Computed values

Formula  Space group  System  experiment  Method  Remark  Result
rock-salt indium nitride  Fm-3m, no. 225  neutral In vacancy, cell size N_atoms = 32  -  WC  doubtful  density of states within about 0.4 eV of the Fermi level 0.388 states/eV per atom
monoclinic Cd4Hg2SSe5  Cm, no. 8  neutral Cd vacancy (site 1 of 4), supercell size: 36 atoms, reference: pure elements  -  PBE  -  formation energy 3.0 eV
monoclinic MgZn3S3Se  Cm, no. 8  (010) face, 7.8 Å thick  -  PBEsol  -  mean distance to the nearest neighbour 2.304 Å; distance between the film's outermost nuclei 6.490 Å; shortest distance between two atoms 2.235 Å
B2 MgAg  Pm-3m, no. 221  -  volume 18.00 Å³/atom (diffraction)  PET-MAD-S 1.6 (machine-learned potential)  -  volume 18 Å³/atom
rhombohedral Pb4SnSe5  R-3m, no. 166  (11-20) face, 4.3 Å thick  -  PBEsol  -  electron affinity 3.3 eV
orthorhombic AuCuSn2  Pnnm, no. 58  (010) face, 3.6 Å thick  -  WC  -  density of states within about 0.2 eV of the Fermi level 0.510 states/eV per atom
Cs2Au2I5Br  Fmm2  -  -  PBEsol  doubtful  formation energy -1.0 eV/atom
tetragonal SrSnP  P4/nmm, no. 129  (110) face, 9.2 Å thick  bulk SrSnP (P4/nmm): band gap 0 eV (a metal, no gap)  PBEsol  -  calculated band gap 0.0 eV
monoclinic In3TeSeS  Cm, no. 8  nanosheet, 3-layer stack  -  PBE+D3(BJ)  -  mean distance to the nearest neighbour 2.645 Å; height between the outermost atoms 22.94 Å; mean spacing of the layers 8.522 Å
orthorhombic HfTa2Si6  C222, no. 21  (001) face, 6.6 Å thick  -  PBEsol  -  work function 4.2 eV
hexagonal CoPd  P-6m2, no. 187  (11-20) face, 5.3 Å thick  -  PBE  -  net magnetic moment 1.1 μB/atom
C1b MnPtSb  -  (110) face, 6.6 Å thick  -  PBE  -  work function 4.5 eV
trigonal Sn3SeTe2  P-3m1, no. 164  (10-10) face, 11.3 Å thick  -  r2SCAN  -  ionization energy 4.3 eV
tetragonal ordered Hf0.25Zr0.75O2  I-42m, no. 121  -  -  PBEsol  -  mean electron effective mass 0.78 m_e
orthorhombic Ti2HfCN2  Imm2, no. 44  (010) face, 8.7 Å thick  -  BLYP  doubtful: it includes the strain energy of another functional's geometry  surface energy 1.0 J/m2
monoclinic AlNbAs2Br2  Pm, no. 6  nanosheet, thickness 1 layer  -  PBE+D3(BJ)  doubtful  electron affinity 4.9 eV
B2NP  P3m1  (11-20) surface, 7.2 Å film  -  LDA  doubtful: it includes the strain energy of another functional's geometry  surface energy 0.4 J/m2
TiVTe4  P2/m  sheet, 1 layer  -  PBE+D3(BJ)  -  net magnetic moment 0.2 μB/atom
Ga4SbAs2P  P-42m  -  -  PBE  -  formation energy -0.3 eV/atom
Cd5SeTe4  R3m  -  -  PBE  -  hole mass (harmonic mean over directions) 0.123 m_e
monoclinic Li4Mg  C2/m, no. 12  (100) face, 20.5 Å thick  -  r2SCAN  doubtful: it includes the strain energy of another functional's geometry  surface energy 0.6 J/m2
trigonal WMoSe3Te  P3m1, no. 156  neutral Mo vacancy (next to 6 Se), supercell size: 36 atoms, reference: pure elements  -  PBE+D3(BJ)  -  formation energy 5.4 eV
TiWNi2  P4/mmm  (110) surface, 5.6 Å film  -  PBEsol  -  mean distance to the nearest neighbour 2.546 Å; distance between the film's outermost nuclei 4.090 Å; shortest distance between two atoms 2.503 Å
rock-salt cesium chloride  -  Se on the Cl site, sublattice concentration 1/16  -  PBEsol  -  net spin moment of the cell 1 μB; largest spin moment on one atom 0.348 μB
Mg2Sn  -  (111) film, about 12 Å thick, with In for the outermost Mg  -  PBE  -  work function 4.0 eV
trigonal ordered BiTe0.5Se0.5  P3m1, no. 156  Sn on the Bi site (site 6 of 6), dopant: Sn, 16.7%  -  r²SCAN+D3(BJ)  -  calculated gap between filled and empty levels 0.000 eV
Ta2Si  I4/mcm  (101) surface, 7.9 Å film  -  PBE  -  work function 4.0 eV
trigonal InGa2As3  P3m1, no. 156  Sn on the As site (site 5 of 6), sublattice concentration 1/18  -  r2SCAN  -  substitution energy 1.9 eV
tetragonal ThCu2Ge2  I4/mmm, no. 139  (100) face, 8.3 Å thick  -  PBEsol  -  density of states within about 0.2 eV of the Fermi level 0.504 states/eV per atom
monoclinic indium monotelluride  C2/m, no. 12  (010) face, 8.8 Å thick  -  PW91  -  electron affinity 4.1 eV
W2GeSi3  P4mm  -  -  PBE  -  lattice constant a 3.259 Å; lattice constant c 7.985 Å; density 10.27 g/cm³; mean distance to the nearest neighbour 2.616 Å; shortest distance between two atoms 2.592 Å
hcp copper  P63/mmc, no. 194  (0001) face, 8.2 Å thick  -  PBEsol  -  mean distance to the nearest neighbour 2.519 Å; distance between the film's outermost nuclei 6.160 Å; shortest distance between two atoms 2.519 Å